* monoclinic Ag3CsSe2 in C2/m, monoclinic: HSE06 hybrid DFT cell volume per atom 27 Å3/atom [experiment: volume 26.02 Å³/atom (diffraction)]
* tetragonal H4N4Ti3Zr in I4mm, tetragonal: PET-MAD-S 1.6 (machine-learned potential) cell volume per atom 10 Å3/atom